Simulation summary

2H-GaCuO2, -1.5% (0001) biaxial strain | GW (G₀W₀@PBE) | calculated Eg: 1.90 eV [experimental value: unstrained GaCuO2 (phase not stated): optical gap = 3.6 eV (direct absorption edge, at F and L points)]
orthorhombic Ta2O5 [Pbam, No. 55] | revTPSS (remark: doubtful: it includes the strain energy of another functional's geometry) | formation energy from the elements: -2.65 eV per atom [experimental value: Ta2O5 (β, orthorhombic): formation enthalpy = -2045.3 kJ/mol, or -3.0283 eV/atom]
LiMnO2 [P2/c] | rSCAN | magnetic moment per atom: 0.00 μB/atom
tetragonal ZrO2, shear strain of +1.5% between the [001] and [100] directions | DFT-PBE | energy difference ΔE with respect to the unstrained lattice: 0.091 meV atom⁻¹ | shear stress σs: 0.184 GPa
beta-quartz SiO2, -1% (0001) biaxial strain | Tersoff (force field) | energy difference ΔE with respect to the unstrained lattice: 0.920 meV atom⁻¹ | direction-averaged in-plane stress σip (positive for tension): -1.033 GPa
tetragonal Ge3C [P-4m2, No. 115] | DFT-PBEsol (remark: doubtful) | density of states within about 0.2 eV of the Fermi energy: 0.103 states/eV per atom
tetragonal In2PAs [P-4m2, No. 115] | HSE03 | calculated Eg: 0.69 eV
BaCaTi2O6 [Pmm2], +4.5% uniaxial strain along [010] | rigid-ion Morse (force field) (remark: doubtful) | volume per atom: 12.3 Å3/atom
tetragonal V2H [I4_1/amd, No. 141] | PET-MAD-S 1.6 (machine-learned potential) | volume per atom: 9.5 Å3/atom
monoclinic Ti2ZrPb3O9 [Pm, No. 6] | DFT-PBEsol | unit-cell parameter a: 5.797 Å | lattice parameter b: 3.960 Å | c-axis lattice parameter: 8.937 Å | ρ: 7.986 g/cm³ | average distance from each atom to its closest neighbor: 2.019 Å | cell angle beta (conventional cell): 105.1 deg
LiMn2S4 [Fd-3m] | DFT-PBE | largest atomic spin magnetic moment: 2.517 Bohr magnetons
delafossite InCuO2 [R-3m] | DFT-PBE | volume per atom: 14.2 Å3/atom [experimental value: volume = 13.60 Å³/atom (diffraction)]
monoclinic Pb2OF5 [C2/m, No. 12], using the Sn2OF5 cell parameters | HSE06@PBE | calculated Eg: 1.75 eV
cubic ZnS | DFT-PBE | volume per atom: 20.3 Å3/atom [experimental value: volume = 20.51 Å³/atom (diffraction)]
trigonal SnHfS4 [P-3m1, No. 164] | PBE+D3(BJ) | formation energy from the elements: -1.12 eV per atom
trigonal GaInPAs [P3m1, No. 156], uniaxially strained by +0.75% along [0001] | DFT-PBEsol | energy difference ΔE with respect to the unstrained lattice: 0.494 meV atom⁻¹ | axial stress under uniaxial loading (tensile positive): 0.970 GPa
Cd3Se2Te [Cmc21], -3.6% uniaxial strain along [100], other dimensions held | PET-OMAD-S+D3(BJ) (machine-learned potential) | wavenumber of the lowest-lying optical phonon at the Brillouin zone centre (negative if imaginary): 20.86 1/cm
SnGe4SeTe4 [Cm], +2% biaxial strain in the (010) plane | DFT-r2SCAN | longest Te bond length in the first coordination shell: 3.456 Å | perpendicular strain ε⊥ along the (010) normal: -0.923 %
tetragonal BiNaS2 [I4_1/amd, No. 141], +2% (001) biaxial strain, out-of-plane dimension fixed | DFT-PBEsol | average distance from each atom to its closest neighbor: 2.813 Å | shortest Bi–neighbor distance in the first coordination shell: 2.794 Å | longest Bi bond length in the first coordination shell: 2.869 Å
rhombohedral Cu4Mg4S5Se3 [R3m, No. 160] | DFT-PBE (remark: doubtful: it includes the strain energy of another functional's geometry) | formation energy from the elements: -0.63 eV per atom
zinc-blende AlP, -1% (110) biaxial strain | DFT-PBEsol (remark: without LO-TO splitting) | maximum zone-center phonon frequency (no LO-TO splitting): 443 1/cm [experimental value: unstrained AlP (zincblende, F-43m): zone-centre TO phonon = 54.5 meV]
cubic NiPtSi [F-43m, No. 216] | DFT-PBEsol (remark: doubtful: the cell is unstable against strain in DFT) | C11: 205.3 GPa | C12: 190.5 GPa | C44: -28.02 GPa
tetragonal ZnSmSi [P4/nmm, No. 129], uniaxially strained by -1.5% along [100] | SevenNet-0 (machine-learned potential) | volume per atom: 20.2 Å3/atom
orthorhombic Nb2CoCsO7 [Pmc2_1, No. 26] | DFT-r2SCAN | magnetic moment per atom: 0.00 μB/atom
monoclinic MoWSe4 [C2/m, No. 12], uniaxially strained by -1.5% along [010] | optB88-vdW | directional harmonic mean hole mass ⟨1/mh*⟩⁻¹: 0.899 mₑ
hexagonal In3I2Br [P-6m2, No. 187] | DFT-PBE (remark: doubtful) | average ε∞: 6.218
monoclinic TaSi3C4 [Cm, No. 8] | DFT-PBEsol | calculated Eg: 0.00 eV
Pt2SSe3 [P1] | PBE+D3(BJ) | density of states within about 0.4 eV of the Fermi energy: 0.215 states/eV per atom | relative energy vs. Pm ordering: 0.543 meV atom⁻¹
Al2SeS [P-6m2], +1.6% biaxial strain in the (0001) plane | GW (G₀W₀@PBE) | calculated Eg: 2.10 eV
trigonal NbTa2P3 [P3m1, No. 156] | PET-OMat-S (machine-learned potential) (remark: doubtful: it relaxed to a cell whose proportions differ from the given one's by over 8%) | wavenumber of the lowest-lying optical phonon at the Brillouin zone centre (negative if imaginary): -68.49 1/cm
orthorhombic TaVGe4 [Pmc2_1, No. 26], under uniaxial strain of +2% in the [001] direction, other dimensions fixed | DFT-r2SCAN | average distance from each atom to its closest neighbor: 2.606 Å | shortest Ta–neighbor distance in the first coordination shell: 2.680 Å | longest Ta bond length in the first coordination shell: 2.939 Å
Sc3AlO6 [R3] | MACE-MPA-0 (machine-learned potential) | volume per atom: 11.1 Å3/atom